Calculated properties

HSE06 predicts that the (11-20) surface of GaAlBi2 (R3m) (6.7 Å film) (remark: doubtful: it includes the strain energy of another functional's geometry) has a surface energy per unit area of 0.42 J m-2.
rev-vdW-DF2 predicts that a free-standing 2D crystal of 12H-cadmium diiodide (P-3m1) (2 layers) has a calculated direct band gap of 2.382 eV. Measurements on CdI2 (P63mc) find a smallest direct gap of 3.8 eV (at an unstated temperature, by optical reflectivity, on a single crystal).
r2SCAN gives the (110) surface of ZrRh5In4 (P4/mmm) (9.2 Å film) a surface energy per unit area of 1.21 J m-2.
r2SCAN predicts that AgSn2Bi (Cmcm) (remark: without LO-TO splitting) has a highest Γ-point phonon frequency of 112 cm^-1.
PBEsol predicts that Ti3TaCu2 (P4/mmm) has a N(E) within ~0.4 eV of EF of 1.184 states/eV per atom, a C11 of 184.4 GPa, a C12 of 102.3 GPa, a C13 of 139.9 GPa, a C33 of 192.8 GPa and a C44 of 58.29 GPa.
sX-LDA gives neutral interstitial O in BaHBr2 (P2/m) (32-atom cell) a calculated width of the largest electronic gap close to EF of 5.210 eV and a calculated HOMO-LUMO gap of 5.210 eV.
HSE06 predicts that a (100)-oriented film of Ir8Mo (about 8 Å thick ({110} on the underlying cubic axes), with Co for the outermost Ir) has a magnetization M of 0.83 Bohr magnetons per atom.
HSE06 predicts that K3Cd3OCl8 (P1) (close pair) (remark: doubtful) has a calculated width of the largest electronic gap close to EF of 2.065 eV.
HSE06 predicts that VCo2Si3 (R3m) has a N(E) within ~0.4 eV of EF of 0.300 states/eV per atom.
r2SCAN gives LaSn (Cmcm) a N(E) within ~0.2 eV of EF of 0.744 states/eV per atom and a mean carrier speed at the Fermi energy of 3.374 10⁵ m/s.
HSE03 predicts that Br substituting for Te (site 6 of 6) in HfMo3Se2Te6 (P3m1) (1 in 24) has a N(E) within ~0.4 eV of EF of 0.169 states/eV per atom.
PBEsol+DMFT gives a (110)-oriented film of Pt8V (about 12 Å thick, with Ni for the outermost Pt) a calculated electronic band gap of 0.00 eV.
PBEsol predicts that a substitutional Al impurity at the Ni site in NiCoFeMn (I-4m2) (20% Al) (remark: doubtful) has a lattice parameter a of 3.488 Å, a c-axis length of 6.998 Å, an avg. dopant–NN distance (12 neighbors) of 2.517 Å and a change in average atomic volume of 2.730 %.
SevenNet-l3i5+D3(BJ) (machine-learned potential) gives Na2ZnSiSe4 (Fmm2) an average volume per atom of 25.8 Å^3/atom.
HSE06 predicts that InLaMgSiO6 (I-4) has a formation energy per atom of -2.67 eV per atom.
r2SCAN predicts that a neutral vacancy on the Zn sublattice (site 3 of 3) in Zn6CdS7 (C2) (28-atom cell) has a mean radial displacement of the defect's first coordination shell (positive outward) of -0.031 Å and a largest displacement of a host atom of 0.100 Å.
GAM predicts that Sn2Ca3Sr3Si (P-62c) has a formation energy per atom of -0.14 eV per atom.
PBEsol gives the Ag2CaSe2(11-20) surface (P-3m1) (4.3 Å film) an ionization potential (IP) of 4.87 eV.
r2SCAN+D3(BJ) gives a neutral Ga antisite on the Pt site in GaPt3O8 (R-3m) (24-atom cell) a mean radial displacement of the defect's first coordination shell (positive outward) of 0.003 Å and a largest displacement of a host atom of 0.046 Å.
r2SCAN+SOC predicts that the HfSrP2(11-20) surface (R3m) (7.6 Å film) has an ionization potential (IP) of 3.62 eV.
mBEEF gives a neutral Mg-on-Au antisite (next to 6 Au, 1 Ga and 7 Mg) in Mg5Au6Ga (C2/m) (24-atom cell, from the pure elements) (remark: doubtful: it includes the strain energy of another functional's geometry) an E_f of 0.63 eV.
rVV10 predicts that a sheet of VSe5 (Cmcm) (2 layers) has a spin polarization near EF of 31.91 % and a maximum site-projected spin moment of 1.111 μ_B.
r2SCAN+D4 predicts that Al2TeSe4 (I4/m) (remark: doubtful: it includes the strain energy of another functional's geometry) has a formation energy per atom of -0.72 eV per atom.
HSE06 predicts that Sn2SiGeO8 (I-4m2) has a GH of 87.40 GPa, a Hill Young's modulus EH of 231.5 GPa, a C11 of 380.1 GPa, a C12 of 88.04 GPa, a C13 of 153.0 GPa and a C33 of 450.4 GPa.
r2SCAN+D3(BJ) gives a free-standing 2D crystal of Mo2S3Te (C2/m) (1 layer) an electron effective mass m* of 0.56 m₀.
r2SCAN gives a neutral vacancy on the As sublattice (next to 4 Al) in Al5InN4As2 (R3) (48-atom cell, from the pure elements) an E_f of 3.32 eV.
BLYP predicts that Ag5La4Ca (P4/mmm) (remark: doubtful: it includes the strain energy of another functional's geometry) has a formation energy per atom of -0.33 eV per atom.
r2SCAN predicts that the SrSbO2Cl(100) surface (Cmcm) (11.3 Å film) has an ionization potential (IP) of 6.21 eV.
BEEF-vdW predicts that the (001) surface of Y3Se2S2 (C2/m) (13.6 Å film) has a calculated electronic band gap of 0.00 eV.
PBEsol predicts that a substitutional P impurity at the N site in Mo3TiZr2N6 (P312) (1 in 18) has an energy of substitution of 2.42 eV.
TASK gives the SnTaTi(001) surface (I4/mmm) (14.6 Å film) a WF of 3.62 eV.
MACE-MPA-0 (machine-learned potential) gives SrSbAsO6 (P312) a min. optical phonon freq. at Γ (imag. as negative) of 118.2 cm^-1.